DFT results

We ran rSCAN on Li2AgAl (F-43m) and found that its volume is 15.5 Å³ per atom. Measurements on it find a volume of 16.00 Å³/atom (diffraction).